Computed values

| formula | space group | case | functional | remark | result | measured |
|---|---|---|---|---|---|---|
| V-Ru-Pt compound VRuPt₂ | P4/mmm, tetragonal | using the VFePt₂ cell parameters | r²SCAN | - | density of states within about 0.2 eV of the Fermi energy 0.989 states/eV per atom; mean magnitude of the group velocity on the Fermi surface 3.084 10⁵ m/s | - |
| Sr2TlTaO6 | Fm-3m | - | PET-MAD-S 1.6 (machine-learned potential) | - | aggregate compressional wave velocity VP 5.092 km/s; aggregate shear-wave velocity VS 2.185 km/s; ΘD (elastic) 302.2 K | - |
| Ga2GeSb2Te7 | P-3m1 | - | r²SCAN+rVV10 | without LO-TO splitting | highest phonon wavenumber at q = 0 (without LO–TO splitting) 185 cm-1 | - |
| Zr-Nb-Mo compound ZrNb₂Mo | P4/mmm, tetragonal | - | HSE | - | density of states within about 0.2 eV of the Fermi energy 0.910 states/eV per atom; mean magnitude of the group velocity on the Fermi surface 4.641 10⁵ m/s; arithmetic mean of the Voigt and Reuss shear moduli 55.32 GPa; Hill Young's modulus EH 148.8 GPa; second-order elastic constant C11 305.9 GPa; second-order elastic constant C12 88.39 GPa | - |
| SnGe₆Si | I-4, tetragonal | ε_biax = +1% in the (001) plane | mBJ | - | calculated Eg 0.62 eV | - |
| Rh-Pd-Sn compound RhPd₂Sn | P4/mmm, tetragonal | using the RhNi₂Sn cell parameters | WC | - | density of states within about 0.2 eV of the Fermi energy 0.814 states/eV per atom; mean magnitude of the group velocity on the Fermi surface 3.256 10⁵ m/s | - |
| W4Ti3 | R3m | - | EAM (force field) | without LO-TO splitting | highest phonon wavenumber at q = 0 (without LO–TO splitting) 293 cm-1 | - |
| AlN (aluminum nitride) | - | ε_biax = -2.25% in the (11-20) plane | GGA-PBEsol | without LO-TO splitting | highest phonon wavenumber at q = 0 (without LO–TO splitting) 740 cm-1 | AlN (F-43m): highest zone-centre phonon = 646 cm⁻¹ (film, infrared spectroscopic ellipsometry) |
| ZrNiCuSi₂ (zirconium nickel copper silicide) | I-4m2, tetragonal | -2.4% [100] uniaxial strain | SOGGA | - | mean atomic volume 13.5 Å³/atom | - |
| Hf-Zr-Zn compound HfZr₃Zn₂ | P4mm, tetragonal | using the HfZr₃Cu₂ cell parameters | r²SCAN | without LO-TO splitting | highest phonon wavenumber at q = 0 (without LO–TO splitting) 210 cm-1 | - |
| Co-Rh compound CoRh | Amm2, orthorhombic | - | r²SCAN | doubtful | lowest zone-center optical phonon frequency (negative if imaginary) 138.6 cm-1 | - |
| Sr-Ag-Zn-Hg compound Sr₂Ag₈ZnHg | P-6m2, hexagonal | - | r²SCAN | - | mean atomic volume 21.7 Å³/atom | - |
| PbSiO4 | C2221 | - | LAK | doubtful: it relaxed to a cell whose proportions differ from the given one's by over 8% | mean atomic volume 14.6 Å³/atom | - |
| VMoSSe₃ | P3m1, trigonal | using the TaMoSSe₃ cell parameters | rVV10 | - | net magnetization 0.16 Bohr magnetons per atom | - |
| SrAgPdGe₂ (strontium silver palladium germanide) | I-4m2, tetragonal | - | HSE | - | density of states within about 0.2 eV of the Fermi energy 0.351 states/eV per atom | - |
| WO2 | C2/c | - | HSE06+D3(BJ) | - | mean atomic volume 10.8 Å³/atom | WO2 (P21/c): volume = 11.09 Å³/atom (diffraction) |
| PdPt₂Se₆ (palladium platinum selenide) | R-3, rhombohedral | - | r²SCAN | - | density of states within about 0.4 eV of the Fermi energy 0.309 states/eV per atom | - |
| hexagonal WC | P-6m2, hexagonal | [0001] axis strained by +2.4%, remaining dimensions unchanged | r²SCAN | - | mean nearest-neighbor separation 2.221 Å; minimum distance from W to its nearest neighbors 2.221 Å; distance from tungsten to the furthest atom in its first coordination sphere 2.221 Å | - |
| Rh-Ni-Mg compound RhNiMg₂ | P4/mmm, tetragonal | - | r²SCAN | - | mean atomic volume 14.2 Å³/atom | - |
| CdHgZn₂Se₄ (cadmium mercury zinc selenide) | R3m, rhombohedral | - | SOGGA | - | mean atomic volume 25.1 Å³/atom | - |
| V₂BC | Amm2, orthorhombic | - | MACE-MPA-0 (machine-learned potential) | - | formation energy from the elements -0.52 eV atom⁻¹ | - |
| GaAlNAs | P3m1, trigonal | at 9 GPa | TM | - | density of states within about 0.2 eV of the Fermi energy 0.131 states/eV per atom | - |
| ScMgLa2 | Pmm2 | - | r²SCAN+SOC | - | mean atomic volume 30.0 Å³/atom | - |
| Hf-Pd-Cu compound Hf₂PdCu₃ | P4mm, tetragonal | - | r²SCAN | - | ρ0 × λ (∥ c) 93.62 10⁻¹⁶ Ω m² | - |
| Sr-Mg-Ag-Sn compound SrMgAgSn₂ | I-4m2, tetragonal | - | GGA-PBEsol | - | bulk resistivity × MFP, basal plane 22.50 10⁻¹⁶ Ω m²; ρ0 × λ (∥ c) 33.22 10⁻¹⁶ Ω m²; Hill-averaged Poisson ratio 0.286; aggregate compressional wave velocity VP 3.760 km/s; aggregate shear-wave velocity VS 2.059 km/s; ΘD (elastic) 231.5 K | - |
| V-Pd-Ni-Ru compound V₂Pd₈NiRu | C2/m, monoclinic | +1.6% [010] uniaxial strain | GGA-PBEsol | without LO-TO splitting | highest phonon wavenumber at q = 0 (without LO–TO splitting) 247 cm-1 | - |
| LiI | P-3m1 | +0.5% uniaxial strain along [1-100] | rVV10 | - | mean atomic volume 32.0 Å³/atom | unstrained LiI (Fm-3m): volume = 27.00 Å³/atom (diffraction) |
| Rh-Cu compound Rh₂Cu₃ | R-3m, rhombohedral | - | HSE | - | net magnetization 0.45 Bohr magnetons per atom | - |
| CsAuCdSe₂ (cesium gold cadmium selenide) | Cmme, orthorhombic | ε_biax = +1.5% in the (001) plane | GGA-PBEsol | without LO-TO splitting | highest phonon wavenumber at q = 0 (without LO–TO splitting) 234 cm-1 | - |
| SrSi (strontium silicide) | R-3m, rhombohedral | - | r²SCAN | - | crystallographic density Dx 3.139 g cm⁻³; mean nearest-neighbor separation 2.782 Å; length of lattice vector a 4.086 Å; unit cell dimension c 25.41 Å; average of the 3 shortest interatomic distances from the Si site 2.427 Å | SrSi (Cmcm): density = 3.49 g/cm³ (X-ray) |
| YCuP₂ (yttrium copper phosphide) | I-4m2, tetragonal | - | GGA-PBEsol | - | electrical resistivity at 300 K 66.9 μΩ·cm | - |
| BaSrPt2Ge6 | Amm2 | - | LDA | - | density of states within about 0.4 eV of the Fermi energy 0.329 states/eV per atom | - |